We ran GGA-PBEsol on a Bi-for-Mg substitution (Bi_{Mg}) in Pt3Mg2O8 (space group R-3m, no. 166) (1 in 4) and found that its lattice constant a is 6.132 Å, its lattice constant c is 14.78 Å, its mean distance from the doped site to its 6 nearest neighbours is 2.341 Å and its change in volume per atom is 5.343 %.

We ran r²SCAN on a freestanding sheet of ordered Ta0.5Nb0.5S2 and found that its lattice constant a is 3.345 Å, its mean distance to the nearest neighbour is 2.466 Å, its height between the outermost atoms is 3.145 Å, its mean distance from Ta to its 6 nearest neighbours is 2.472 Å and its mean distance from Nb to its 6 nearest neighbours is 2.482 Å.

When a Ga-for-Si substitution (Ga_{Si}) (next to 1 Ge and 3 Si) in Si3Ge2Sn (space group P3m1, no. 156) (1 in 12) is calculated with GGA-PBEsol, the lattice constant a is 4.030 Å, the lattice constant c is 9.946 Å, the mean distance from the doped site to its 4 nearest neighbours is 2.442 Å and the change in volume per atom is 0.338 %.

We ran DFT-LDA on LiNbO3-type TaLiO3 and found that its lattice constant a is 5.076 Å, its lattice constant c is 13.66 Å, its density is 7.709 g/cm³, its mean distance to the nearest neighbour is 1.930 Å and its shortest distance between two atoms is 1.915 Å. Measurements on it find a = 5.151, c = 13.775 Å (synchrotron powder X-ray diffraction) and a density of 7450 kg/m³ (single crystal, trigonal 3m).

When a Ge-for-P substitution (Ge_{P}) (next to 3 Al and 1 In) in AlIn2N2P (space group P3m1, no. 156) (1 in 6) is calculated with GGA-PBEsol, the lattice constant a is 3.587 Å, the lattice constant c is 18.09 Å, the mean distance from the doped site to its 4 nearest neighbours is 2.426 Å and the change in volume per atom is 0.522 %.

We ran PBE+D3(BJ) on GaInSSe (space group P-6m2, no. 187) and found that its lattice constant a is 3.820 Å and its lattice constant c is 16.16 Å.

We ran GGA-PBE on HfB2 (space group Cmmm, no. 65) and found that its lattice constant a is 3.144 Å, its lattice constant b is 5.447 Å, its lattice constant c is 3.492 Å, its density is 11.11 g/cm³, its mean distance to the nearest neighbour is 2.050 Å and its mean distance from Hf to its 12 nearest neighbours is 2.519 Å. Experimentally, HfB2 (P6/mmm) has a density of 11.2 g/cm³ (ceramic, bulk density).

We ran r²SCAN on a Zn-for-Al substitution (Zn_{Al}) (site 3 of 3) in Al3Zr (space group C2/m, no. 12) (1 in 24) and found that its lattice constant a is 5.653 Å, its lattice constant b is 5.655 Å, its lattice constant c is 9.053 Å, its mean distance from the doped site to its 12 nearest neighbours is 2.895 Å and its change in volume per atom is -0.067 %.

We ran GGA-PBEsol on ordered Sn0.5Ge0.5O2 (space group P-421m, no. 113) and found that its lattice constant a is 4.599 Å and its lattice constant c is 6.116 Å.

We ran GGA-PBEsol on an In-for-Cd substitution (In_{Cd}) in CdS (space group R3m, no. 160) (under -0.75% of biaxial strain in the (111) plane, 1 in 16) and found that its lattice constant a is 4.094 Å, its lattice constant c is 10.22 Å, its mean distance from the doped site to its 4 nearest neighbours is 2.510 Å and its change in volume per atom is 0.768 %.

When ZnI2O6 (space group P3) is calculated with PBE+D3(BJ), the lattice constant a is 5.604 Å and the lattice constant c is 4.728 Å.

When a Ga-for-Al substitution (Ga_{Al}) in AlSb (space group F-43m, no. 216) (1 in 16) is calculated with GGA-PBEsol, the lattice constant a is 6.165 Å, the mean distance from the doped site to its 4 nearest neighbours is 2.655 Å and the change in volume per atom is -0.158 %.